[MACE-MPA-0 (machine-learned potential)] tetragonal Ag₂HgGeTe₄ (space group I-4), under biaxial strain of +0.75% in the (001) plane: lowest zone-center optical phonon frequency (negative if imaginary) = 27.26 cm-1
[r2SCAN meta-GGA] BiO2 (space group C2/c), -0.8% uniaxial strain along [100]: volume per atom = 14 Å^3/atom [measured: unstrained BiO2 (C2/c): volume = 13.98 Å³/atom (diffraction)]